DFT results

[TASK] trigonal PbSi₅Ge₆ (P3m1, #156): density of states within about 0.4 eV of the Fermi level = 0.115 states/eV per atom
[HSE06] monoclinic La₅Pb₂O₁₂ (C2/m, #12): volume = 16 Å³/atom
[MACE-MPA-0 (machine-learned potential)] tetragonal Mn₃B (I-42m, #121): bulk modulus = 224 GPa
[HSE12] LaPtPb2Si (I4mm), -2.4% uniaxial strain along [110]: density of states within about 0.2 eV of the Fermi level = 0.243 states/eV per atom
[r2SCAN] cubic Ba₂PdS (Fd-3m, #227): energy of formation = -1.4 eV/atom
[MS-PBEl] tetragonal TaCoPt₂Al₄ (P4/mmm, #123): density of states within about 0.2 eV of the Fermi level = 0.405 states/eV per atom, spin polarisation near the Fermi level = 4.10 %, largest spin moment on one atom = 1.149 μB
[WC] cubic AlCo₂ (Fd-3m, #227): net moment = 0.8 μB/atom
[PBEsol] ScAu6Zn (C2/m), C2/m order: density of states within about 0.4 eV of the Fermi level = 0.475 states/eV per atom, energy relative to the P4/mmm order = 2.883 meV/atom
[PBEsol] hexagonal Al₃Y₃AgCuIn (P-6, #174): energy of formation = -0.5 eV/atom
[PBEsol] hexagonal Zr₂TeSe (P-6m2, #187): energy of formation = -1.2 eV/atom
[MGGAC] trigonal Ge₄S₅Te₃ (P3m1, #156): density of states within about 0.4 eV of the Fermi level = 0.358 states/eV per atom
[PET-OMAD-S (machine-learned potential)] rhombohedral Pb₃Ge₆C (R3m, #160) (remark: without LO-TO splitting): top optical phonon = 662 cm-1
[PBEsol] monoclinic antimony(V) oxide (C2/c, #15): energy of formation = -1.3 eV/atom; vs expt.: formation enthalpy = -971.9 kJ/mol (298 K)
[r2SCAN] tetragonal gadolinium vanadate (I4₁/amd, #141), -0.8% [001] uniaxial strain: volume = 14 Å³/atom; vs expt.: unstrained GdVO4 (I41/amd): volume = 13.86 Å³/atom (293 K, diffraction)
[optPBE-vdW] monoclinic TiAl₅TaRe₂ (Cm, #8): density of states within about 0.2 eV of the Fermi level = 0.523 states/eV per atom
[PBEsol0] wurtz-stannite Cu₂CdSiS₄, +1.5% biaxial strain parallel to (010), zero out-of-plane strain: calculated band gap = 2.8 eV; vs expt.: unstrained Cu2CdSiS4 (wurtz-stannite, Pmn21): band gap = 2.45 eV (300 K, indirect)